First-principles data

* intermetallic Y₂Pt₃Pd₃ [Pmmm]: rMS-RPBEl V/N 17.1 Å³ per atom
* C₆H₁₂N₂S₄Sn [C2/c]: r²SCAN+rVV10 mh* (harmonic average over directions) 2.031 mₑ
* CoCuP (cobalt copper phosphide) [F-43m], with the lattice vectors of CoCuAs: r2SCAN bulk modulus 113 GPa
* CrIr3 [P63/mmc], +2.25% uniaxial strain along [0001]: MVS density of electronic states g(E) within roughly 0.2 eV on either side of the Fermi level 0.812 states/eV per atom, spin polarization around the Fermi energy 28.36 %, largest on-site spin moment 2.414 μB
* In8Al2P8BiSb [Pm]: r2SCAN (remark: doubtful: the gap is so narrow that the bands may be inverted) conduction-band effective mass 0.06 mₑ
* intermetallic RuBi₂ [Fm-3m]: LDA V/N 23.6 Å³ per atom
* Ba2CuPd3Zn4 [C222], +1% uniaxial strain along [100]: r2SCAN V/N 20.9 Å³ per atom
* ScAgO₂ (scandium silver oxide) [P6₃/mmc]: PBEsol conduction-band effective mass 0.58 mₑ
* face-centered cubic Au, +2.4% axial strain along [110] at fixed cross-section: HSEsol density of electronic states g(E) within roughly 0.2 eV on either side of the Fermi level 0.235 states/eV per atom, average band velocity magnitude at EF 16.37 10⁵ m/s
* CaNi₂Sb₂ (calcium nickel antimonide) [I4/mmm], with the lattice vectors of SrNi₂Sb₂: HSE06 calculated energy gap 0.00 eV
* Mg2SnSi2O8 [C2/m], on the lattice of Mg2SnGe2O8: evGW0@r²SCAN calculated energy gap 5.77 eV
* Sn₃SeTe₂ [P-3m1], uniaxial strain ∥ [0001]: -1%: PET-OMAD-S (machine-learned potential) V/N 29.3 Å³ per atom
* Mg₄Mn₃S₆Se [R3m], with the lattice vectors of Mg₄Hg₃S₆Se: PBEsol net spin moment 1.07 μB per atom
* intermetallic Ta₂MoOs [Fm-3m], with the lattice vectors of Ta₂MoFe: r2SCAN density of electronic states g(E) within roughly 0.2 eV on either side of the Fermi level 0.242 states/eV per atom, average band velocity magnitude at EF 5.356 10⁵ m/s, arithmetic mean of the Voigt and Reuss shear moduli 171.5 GPa, polycrystalline Young's modulus (Hill) 442.7 GPa, elastic stiffness constant C11 638.5 GPa, elastic stiffness constant C44 147.7 GPa
* Mg2InBi5 [I4/mmm]: HSE06 calculated energy gap 0.00 eV
* Na₃ScF₆ (sodium scandium fluoride) [Fm-3m]: PBEsol strong-absorption onset (α = 10 μm⁻¹) 7.178 eV, optical reflectivity at a wavelength of 589 nm 3.072 %, refractive index at a wavelength of 589 nm 1.425, 589 nm extinction coefficient 0.000, refractive index at a wavelength of 193 nm 1.665, 193 nm extinction coefficient 0.102 [observed: Na3ScF6 (β, P21/c): refractive index = 1.368 (at 589 nm, in the basal plane)]
* Cs4CdIn2Cl12 [R-3m]: rSCAN conduction-band effective mass 0.37 mₑ
* CaNiO2 [P4/mmm], at 12 GPa: LDA (VWN) density of electronic states g(E) within roughly 0.2 eV on either side of the Fermi level 0.662 states/eV per atom, average band velocity magnitude at EF 2.268 10⁵ m/s, largest on-site spin moment 0.240 μB
* BaSeBr [Immm]: r²SCANh calculated energy gap 2.63 eV
* BS [P6₃/mmc]: r2SCAN density of electronic states g(E) within roughly 0.2 eV on either side of the Fermi level 0.172 states/eV per atom, average band velocity magnitude at EF 11.10 10⁵ m/s
* ordered RuGe₀.₅Si₀.₅ [P2₁]: GW (G₀W₀@PBE) (remark: doubtful) calculated lowest direct bandgap 0.409 eV [observed: RuGe0.5Si0.5 (alloy, P213): band gap = 0.2 eV (electrical transport)]
* intermetallic MgSc₂Fe [P4/mmm], -2% (001) biaxial strain: revTPSS V/N 18.6 Å³ per atom
* Cd₂SeO [P-4m2]: HSE06 (remark: doubtful) mh* (harmonic average over directions) 0.852 mₑ
* intermetallic YZnGa₂ [P4/nmm], with the lattice vectors of YZnSn₂: PBEsol calculated energy gap 0.00 eV
* intermetallic UPd₅Al₂ [I4/mmm], (110)-plane biaxial strain: +2.25%, cell clamped out of plane: PBEsol density of electronic states g(E) within roughly 0.2 eV on either side of the Fermi level 1.154 states/eV per atom, spin polarization around the Fermi energy 79.35 %, largest on-site spin moment 1.976 μB, E_strain 16.89 meV per atom, ⟨σ∥⟩ (tension positive) 7.294 GPa
* HfTi7S8 [P-6m2]: PBEsol enthalpy of formation -1.64 eV/atom
* Li₂SnBr₆ (lithium tin bromide) [P-31m]: RS-DDH calculated lowest direct bandgap 3.474 eV
* ordered Sn₀.₅Ge₀.₅O₂ [I-4m2]: HSE06 V/N 11.9 Å³ per atom
* PbHgSe2 [C2/m]: PET-MAD-S 1.6 (machine-learned potential) V/N 26.7 Å³ per atom
* ordered W₀.₅Mo₀.₅Si₂C₃ [P3m1]: SevenNet-0 (machine-learned potential) (remark: without LO-TO splitting) highest Γ-point phonon frequency 834 cm-1
* ordered In₀.₅Ga₀.₅As [P4/mmm]: PBEsol density of electronic states g(E) within roughly 0.4 eV on either side of the Fermi level 0.538 states/eV per atom
* Hf₃Ti₃CoSeS [P-6], -0.8% (0001) biaxial strain: TM density of electronic states g(E) within roughly 0.2 eV on either side of the Fermi level 0.625 states/eV per atom